Simulation summary

| Formula | Space group | Method | Calculated smallest direct band-gap energy E_g,dir [eV] | measured |
|---|---|---|---|---|
| Zn3In2S6 | P3m1 | r2SCAN+rVV10 | 0.32 | band gap 2.8 eV (optical absorption) |